Li2Mg3Si2 in P4_2mc, gap: own, wavelength: 589, thickness: 500; r2SCAN meta-GGA; calculated height of the onset of absorption above the band gap: 0.85 eV; calculated Kane energy of the transition across the least direct gap: 0.00 eV; refractive index at 589 nm: 4.80; birefringence at 589 nm: 0.027
RbPbIO6 in P312; an independent-particle absorption spectrum (r²SCAN, shifted to HSE06's gap); calculated height of the onset of absorption above the band gap: 0.85 eV; birefringence at 589 nm: 0.117; refractive index at 589 nm: 1.83
cubic double perovskite strontium aluminum tantalate; an independent-particle absorption spectrum (r²SCAN, shifted to HSE06's gap); calculated height of the onset of absorption above the band gap: 0.30 eV; birefringence at 589 nm: 0.000; refractive index at 589 nm: 2.01
monoclinic double perovskite strontium yttrium niobate; an independent-particle absorption spectrum (r²SCAN, shifted to HSE06's gap); calculated height of the onset of absorption above the band gap: 0.20 eV; birefringence at 589 nm: 0.010; refractive index at 589 nm: 2.05
Ca2HgCdS4 in I-42m; an independent-particle absorption spectrum (r²SCAN+rVV10, shifted to HSE06's gap); calculated height of the onset of absorption above the band gap: 0.13 eV; birefringence at 589 nm: 0.064; refractive index at 589 nm: 2.33
CdZn2Se3 in Cc; an independent-particle absorption spectrum (r²SCAN, shifted to HSE06's gap); calculated height of the onset of absorption above the band gap: 0.03 eV
Cu3ZnV4O14 in P1, gap: HSE06, wavelength: 589, thickness: 500; an independent-particle absorption spectrum (r²SCAN+U, shifted to HSE06's gap); calculated height of the onset of absorption above the band gap: 0.30 eV; refractive index at 589 nm: 2.13; birefringence at 589 nm: 0.207
Sr3GeO5 in P4/ncc; an independent-particle absorption spectrum (r²SCAN, shifted to HSE06's gap); calculated height of the onset of absorption above the band gap: 0.13 eV; birefringence at 589 nm: 0.012; refractive index at 589 nm: 1.79
Li2BaGeTe4 in I-42m; an independent-particle absorption spectrum (r²SCAN, shifted to HSE06's gap); calculated height of the onset of absorption above the band gap: 1.21 eV; birefringence at 589 nm: 0.087; refractive index at 589 nm: 2.91
digallium pentatelluride (Ga2Te5) in C2/m, gap: own, wavelength: 589, thickness: 500; r²SCAN+rVV10; calculated height of the onset of absorption above the band gap: 0.40 eV; calculated Kane energy of the transition across the least direct gap: 0.11 eV; refractive index at 589 nm: 4.74; birefringence at 589 nm: 1.904
α-strontium metasilicate, gap: HSE06, wavelength: 589, thickness: 500; an independent-particle absorption spectrum (r²SCAN, shifted to HSE06's gap); calculated height of the onset of absorption above the band gap: 0.69 eV; refractive index at 589 nm: 1.62; birefringence at 589 nm: 0.027 [experiment: refractive index = 1.637 (at 589 nm, greatest principal value, immersion method)]
Cu5V2O10 in P21/c, gap: HSE06, wavelength: 589, thickness: 30; an independent-particle absorption spectrum (r²SCAN+U, shifted to HSE06's gap); calculated height of the onset of absorption above the band gap: 0.13 eV; refractive index at 589 nm: 2.35; birefringence at 589 nm: 0.130
Ca2CdP2 in Cmc2_1; an independent-particle absorption spectrum (r²SCAN, shifted to HSE06's gap); calculated height of the onset of absorption above the band gap: 0.22 eV
strontium gallium tantalate (Sr2GaTaO6) in I4/m, gap: HSE06, wavelength: 589, thickness: 500; an independent-particle absorption spectrum (r²SCAN, shifted to HSE06's gap); calculated height of the onset of absorption above the band gap: 0.20 eV; refractive index at 589 nm: 2.02; birefringence at 589 nm: 0.007
BiCuP2Te6 in R-3, gap: HSE06, wavelength: 589, thickness: 500; an independent-particle absorption spectrum (r²SCAN+rVV10, shifted to HSE06's gap); calculated height of the onset of absorption above the band gap: 0.28 eV; refractive index at 589 nm: 5.10; birefringence at 589 nm: 1.267
K2AgIrBr6 in P-3m1; an independent-particle absorption spectrum (r²SCAN+rVV10, shifted to HSE06's gap); calculated height of the onset of absorption above the band gap: 0.44 eV; birefringence at 589 nm: 0.020; refractive index at 589 nm: 1.99
Cu2ZnGeSe2S2 in Pmn2_1, gap: HSE06, wavelength: 589, thickness: 500; an independent-particle absorption spectrum (r²SCAN, shifted to HSE06's gap); calculated height of the onset of absorption above the band gap: 0.15 eV; refractive index at 589 nm: 3.03; birefringence at 589 nm: 0.174
indium sesquioxide (In2O3) in Pnma; an independent-particle absorption spectrum (r²SCAN+rVV10, shifted to HSE06's gap); calculated height of the onset of absorption above the band gap: 0.33 eV; birefringence at 589 nm: 0.134; refractive index at 589 nm: 2.43 [experiment: In2O3 (cubic, Ia-3): refractive index = 2.093 (at 589 nm)]
Ag2HgSiTe4 in I-4; an independent-particle absorption spectrum (r²SCAN+rVV10, shifted to HSE06's gap); calculated height of the onset of absorption above the band gap: 0.04 eV; birefringence at 589 nm: 0.068; refractive index at 589 nm: 4.21
Cu2CdSnSe2S2 in C2; an independent-particle absorption spectrum (r²SCAN, shifted to HSE06's gap); calculated height of the onset of absorption above the band gap: 0.01 eV
trithorium tetranitride (Th3N4) in R-3m; an independent-particle absorption spectrum (r²SCAN, shifted to HSE06's gap); calculated height of the onset of absorption above the band gap: 0.74 eV; birefringence at 589 nm: 0.094; refractive index at 589 nm: 2.88
CaLu2O4 in Cmcm, gap: own, wavelength: 589, thickness: 500; an independent-particle absorption spectrum (r²SCAN, shifted to PBE0's gap); calculated height of the onset of absorption above the band gap: 0.54 eV; refractive index at 589 nm: 1.91; birefringence at 589 nm: 0.068
AlSiTe3 in P-31m; an independent-particle absorption spectrum (r²SCAN, shifted to HSE06's gap); calculated height of the onset of absorption above the band gap: 0.47 eV; birefringence at 589 nm: 0.733; refractive index at 589 nm: 3.91
CuCr2O4 in I41/amd, gap: HSE06, wavelength: 589, thickness: 30; an independent-particle absorption spectrum (r²SCAN+U, shifted to HSE06's gap); calculated height of the onset of absorption above the band gap: 0.16 eV; refractive index at 589 nm: 2.79; birefringence at 589 nm: 0.253
ZrGe2O6 in Pbcn; an independent-particle absorption spectrum (r²SCAN, shifted to HSE06's gap); calculated height of the onset of absorption above the band gap: 0.30 eV; birefringence at 589 nm: 0.050; refractive index at 589 nm: 2.06
BaBi2O6 in P-31m, gap: HSE06, wavelength: 589, thickness: 500; an independent-particle absorption spectrum (r²SCAN, shifted to HSE06's gap); calculated height of the onset of absorption above the band gap: 0.50 eV; refractive index at 589 nm: 2.04; birefringence at 589 nm: 0.073
Sb4Te3S3 in Pmc21; an independent-particle absorption spectrum (r²SCAN, shifted to HSE06's gap); calculated height of the onset of absorption above the band gap: 0.29 eV; birefringence at 589 nm: 1.057; refractive index at 589 nm: 5.46
BiScO4 in P2/c; an independent-particle absorption spectrum (r²SCAN, shifted to HSE06's gap); calculated height of the onset of absorption above the band gap: 0.24 eV
orthorhombic aluminium molybdate; an independent-particle absorption spectrum (r²SCAN, shifted to HSE06's gap); calculated height of the onset of absorption above the band gap: 0.10 eV; birefringence at 589 nm: 0.008; refractive index at 589 nm: 1.93
GaAlSb2 in P-4m2; an independent-particle absorption spectrum (r²SCAN, shifted to HSE06's gap); calculated height of the onset of absorption above the band gap: 0.22 eV; birefringence at 589 nm: 0.026; refractive index at 589 nm: 4.31
Bi6TiO8(PO4)2 in C2; an independent-particle absorption spectrum (r²SCAN, shifted to HSE06's gap); calculated height of the onset of absorption above the band gap: 0.35 eV; birefringence at 589 nm: 0.063; refractive index at 589 nm: 2.18
Hf2ZrN4 in Cmcm; an independent-particle absorption spectrum (r²SCAN, shifted to HSE06's gap); calculated height of the onset of absorption above the band gap: 0.82 eV; birefringence at 589 nm: 0.929; refractive index at 589 nm: 3.48